Simulation summary

Compound	Symmetry	Functional	Remark	Result	experimental value
Pb$_{6}$C$_{24}$ClF$_{11}$	#1	r²SCAN+rVV10	-	bulk modulus 80 GPa	-
K$_{3}$ScV$_{2}$O$_{8}$	#164	r²SCAN+rVV10	-	volume 15 Å³/atom	volume 15.36 Å³/atom (293 K, diffraction)
LiNiI$_{3}$	#161	r2SCAN	-	magnetic moment 0.0 μB/atom	-
LiBF$_{4}$	#63	DD-r²SCANH	-	theoretical band gap 15.8 eV	-
PbFCl-type YOCl	-	r²SCAN+rVV10	-	bulk modulus 88 GPa	-
AgBiTe2	P63mc	HSE06	-	theoretical band gap 0.9 eV	AgBiTe2 (rocksalt (B1), Fm-3m): band gap 0.3 eV
MnPbAs	#129	r2SCAN	-	formation energy -0.2 eV/atom	-
CI$_{6}$Cl$_{3}$	#8	r²SCAN+D4	-	density 3.86 g/cm³; energy above competing phases 108 meV/atom	-
Li$_{2}$HgS$_{2}$	#139	r2SCAN	-	formation energy -1.0 eV/atom	-
BeCm$_{2}$TiO$_{6}$	#148	r2SCAN	-	theoretical least direct gap 3.05 eV	-
SrLu$_{2}$Te$_{4}$	#12	r²SCAN with spin-orbit coupling	-	spin splitting at the valence edge in r2SCAN 0.000 meV; Rashba coefficient of the valence edge in r2SCAN 0.00 eV Å; spin splitting at the conduction edge in r2SCAN 0.000 meV; Rashba coefficient of the conduction edge in r2SCAN 0.00 eV Å; valley splitting of the valence edge in r2SCAN 0.000 meV	-
Fe$_{2}$Hf$_{3}$Ta$_{2}$O$_{13}$	#12	PBE	-	formation energy -2.7 eV/atom	-
Li4GeO4	P-421c	HSE06	-	theoretical band gap 5.9 eV	-
BaIr4P12	Im-3	PBE	-	formation energy -0.7 eV/atom	-
RbMgP	P4/nmm	HSE06	-	theoretical least direct gap 2.35 eV	-
Mo$_{3}$B	#89	r2SCAN	-	density 9.37 g/cm³; energy above competing phases 229 meV/atom; cohesive energy 5.80 eV/atom; states at Fermi level 0.59 per eV per atom	-
CaPr$_{2}$O$_{4}$	#55	r2SCAN	4f moments left out	magnetic moment 0.0 μB/atom	-
Cs2TlAsCl6	Fm-3m	HSE06	-	theoretical band gap 2.0 eV	-
NaGeCl3	Pnma	G₀W₀@r²SCAN	-	theoretical excess of the least direct gap over the band gap by G0W0, before the exciton 0.06 eV	-
HgPdF$_{4}$	#127	r2SCAN	-	magnetic moment 0.0 μB/atom	-
TaNb2WS8	Cm	r²SCAN+rVV10	-	density 5.83 g/cm³; cohesive energy 5.71 eV/atom; states at Fermi level 0.257 per eV per atom	-
MgRuB	#70	r2SCAN	-	magnetic moment 0.0 μB/atom	-
TbH$_{2}$	#225	PBE	-	bulk modulus 82 GPa	-
CsTaOF$_{4}$	#83	r²SCAN+rVV10	-	density 5.21 g/cm³; cohesive energy 5.66 eV/atom	-